Calculated properties

Compound; Symmetry; System; Theory; Remark; Calculated electronic band gap [eV]; measured
InCd2CuSe4; Cm; +2% (010) biaxial strain, out-of-plane dimension fixed; SOGGA11-X; -; 2.33; unstrained InCd2CuSe4 (alloy, F-43m): band gap = 1.05 eV
ZnHg4S2Se3; Imm2; -; optB88-vdW; -; 0.00; -
Ga8As5Sb3; R3m; -; HISS; -; 0.45; -
La2S3; C2/m; -; vdW-DF-cx; -; 2.11; La2S3 (phase not stated): band gap = 2.7 eV
BeRbSb; P-6m2; keeping the KBeSb lattice; MN12-L; -; 0.74; -
TeSeO6; R-3; -1.2% uniaxial deformation along [0001]; N12-SX; -; 2.73; -
AgMgSe2O6; C2/m; +2.4% uniaxial deformation along [100]; HSE12; -; 0.00; -
Heusler TiFe2Sn; Fm-3m; +1.8% shear strain between [001] and [110]; HISS; -; 2.07; -
Sn3HfO8; Immm; -; HSE06; -; 3.55; -
TaVIr2O8; Immm; -0.5% biaxial strain in the (001) plane; HSE06; -; 0.00; -
Rh6LuY2Ca3; Cmmm; -; HSE06; -; 0.00; -
Zn2Mg6N; Fm-3m; -; HISS; -; 0.00; -
AlGa2ScN4; P-42m; biaxial ε_∥ = -1.6%, (100) plane; mBJ; -; 3.75; -
RuFeBaO6; P312; -; HSE06; doubtful; 1.52; -
Al5Ru3; I4mm; -; LAK; -; 0.00; -
Cd2Si2P3Sb; C2; on the lattice of Cd2Si2P3As; evGW0@r2SCAN; -; 1.30; -
TaRuNiCu; I-4m2; -; r²SCAN; -; 0.00; -
NbTaRb2O6; Imm2; -; SOGGA; -; 2.28; -
Ca3PdAs4; Immm; -; SCAN; -; 0.00; -
AlB4N5; I-4m2; -2.25% (001) biaxial strain, out-of-plane dimension fixed; M06-2X; -; 7.48; -
GaAl3Au4Mg4; P-43m; -; r2SCAN+rVV10; -; 0.00; -
InNaRb2I2Cl2; P2/m; -; LDA; -; 2.75; -
Al2GaSb3; Imm2; -; WC; -; 0.79; -
ScInN2; R-3m; +2.4% biaxial strain in the (0001) plane; mTASK; -; 2.87; -